B3LYP predicts that rock-salt sodium iodide has a theoretical minimum vertical gap between the valence and conduction bands of 4.91 eV. Measurements on NaI (Fm-3m) find a band gap of 5.9 eV (at an uncertain temperature).
r2SCAN0 predicts that Cs2HgSn3Se8 (P212121) has a theoretical minimum vertical gap between the valence and conduction bands of 3.02 eV. As measured, Cs2HgSn3Se8 (P212121) has a band gap of 1.96 eV (orthorhombic).
DFT-HSE06 gives inverse spinel magnesium thioindate (#74) a theoretical minimum vertical gap between the valence and conduction bands of 2.00 eV.
DFT-PBEsol predicts that defect chalcopyrite In2HgTe4 has a theoretical minimum vertical gap between the valence and conduction bands of 0.50 eV. Experimentally, it has a band gap of 0.86 eV.
an optimally tuned hybrid with spin-orbit coupling predicts that rock-salt barium monosulfide (#225) (based on the r²SCAN-rVV10 crystal structure) has a theoretical minimum vertical gap between the valence and conduction bands of 3.98 eV. In the lab, it shows a smallest direct gap of 3.94 eV (NaCl structure, 2 K, at X).
BEEF-vdW predicts that PbCsI2Br (#62) has a theoretical minimum vertical gap between the valence and conduction bands of 2.07 eV.
PBE0 gives Cu2ZnGeSe4 (I-4) a theoretical minimum vertical gap between the valence and conduction bands of 1.78 eV. As measured, Cu2ZnGeSe4 (I-4) has a band gap of 1.38 eV (powder, diffuse reflectance).
PBE0 predicts that TiS3 (titanium trisulphide) (#11) (based on the r²SCAN-rVV10 crystal structure) has a theoretical minimum vertical gap between the valence and conduction bands of 1.80 eV. Measurements on TiS3 (P21/m) find an optical gap of 1.0 eV (rounded literature value).
rVV10 gives orthorhombic barium diiodide a theoretical minimum vertical gap between the valence and conduction bands of 3.12 eV.
PBE0 gives Zn2Mo3O8 (P63mc) (on the r2SCAN+U structure) a theoretical minimum vertical gap between the valence and conduction bands of 3.68 eV. As measured, it has a smallest direct gap of 1.9 eV (single crystal, photoelectrochemical photocurrent spectrum).
r2SCANh predicts that Ca4PrO(BO3)3 (PrCOB) (#8) (remark: 4f levels left out) has a theoretical minimum vertical gap between the valence and conduction bands of 5.86 eV.
DFT-HSE06 gives Ca2ZnSi2O7 (P-421m) a theoretical minimum vertical gap between the valence and conduction bands of 6.26 eV.
PBE+D3 predicts that B2 thallium monochloride (remark: D3 may have made this false) has a theoretical minimum vertical gap between the valence and conduction bands of 2.23 eV. In the lab, TlCl (Pm-3m) shows a smallest direct gap of 3.42 eV.
QSGW with the vertex predicts that BiTeI (bismuth tellurium iodide) (#156) (based on the r²SCAN-rVV10 crystal structure) has a theoretical minimum vertical gap between the valence and conduction bands of 1.91 eV. Experiment gives BiTeI (P-3m1) a band gap of 0.38 eV.
G0W0 from HSE06 predicts that orthorhombic diantimony triselenide (based on the r²SCAN-rVV10 crystal structure) has a theoretical minimum vertical gap between the valence and conduction bands of 1.60 eV. Measurements on it find a smallest direct gap of 1.17 eV (orthorhombic, 298 K).
DD-r2SCANH with spin-orbit coupling gives β-strontium carbodiimide (based on the r2SCAN crystal structure) a theoretical minimum vertical gap between the valence and conduction bands of 6.79 eV.
DFT-HSE06 gives SnCdNa2S4 (#5) a theoretical minimum vertical gap between the valence and conduction bands of 3.08 eV.
HSEsol predicts that In4Se3 (Pnnm) has a theoretical minimum vertical gap between the valence and conduction bands of 0.66 eV. Experimentally, In4Se3 (Pnnm) has a band gap of 0.65 eV (approximate).
DD-r2SCANH with spin-orbit coupling gives calcite-type gallium orthoborate (based on the r2SCAN crystal structure) a theoretical minimum vertical gap between the valence and conduction bands of 7.92 eV.
G0W0 from r2SCAN, plus r2SCAN's shift by spin-orbit coupling gives ZnS2 (zinc disulfide) (#205) (based on the r2SCAN crystal structure) a theoretical minimum vertical gap between the valence and conduction bands of 3.10 eV.
HSE06 with spin-orbit coupling predicts that Cu3Bi6S10I (#62) (based on the r2SCAN crystal structure) has a theoretical minimum vertical gap between the valence and conduction bands of 0.98 eV.
PBE0 predicts that orthorhombic calcium dichloride (#58) has a theoretical minimum vertical gap between the valence and conduction bands of 7.62 eV. As measured, it has a band gap of 10.5 eV (single crystal, XPS and quantum yield).
DFT (LDA) predicts that grossite monocalcium dialuminate has a theoretical minimum vertical gap between the valence and conduction bands of 4.27 eV.
HSE06+D3 gives K2Mn(SO4)2·2H2O (#2) (remark: D3 may have made this false) a theoretical minimum vertical gap between the valence and conduction bands of 6.06 eV.
DD-r2SCANH with spin-orbit coupling gives ThOS (P4/nmm) (on the r2SCAN structure) a theoretical minimum vertical gap between the valence and conduction bands of 2.30 eV. In the lab, it shows a band gap of 2.22 eV (single crystal, single-crystal optical absorption).
r2SCANh predicts that ThOSe (thorium oxide selenide) (#129) has a theoretical minimum vertical gap between the valence and conduction bands of 1.76 eV. Experimentally, it has a band gap of 1.65 eV (single crystal, single-crystal optical absorption).
PBE0 gives jacobsite (manganous ferrite) (structure optimized with r2SCAN+U) a theoretical minimum vertical gap between the valence and conduction bands of 2.36 eV.
r2SCANh gives marcasite-type ruthenium diantimonide (based on the r2SCAN crystal structure) a theoretical minimum vertical gap between the valence and conduction bands of 1.00 eV. Experimentally, it has a smallest direct gap of 0.79 eV (orthorhombic marcasite-type, single crystal, along c, infrared reflectivity).
HISS predicts that FeGa3 (P42/mnm) (on the r2SCAN structure) has a theoretical minimum vertical gap between the valence and conduction bands of 1.63 eV.
B3LYP predicts that K2ReH9 (potassium enneahydridorhenate) (#189) has a theoretical minimum vertical gap between the valence and conduction bands of 6.90 eV.
BLYP gives YbKSiS4 (#4) a theoretical minimum vertical gap between the valence and conduction bands of 0.09 eV.
B3LYP predicts that triclinic cupric tungstate (#2) has a theoretical minimum vertical gap between the valence and conduction bands of 3.66 eV.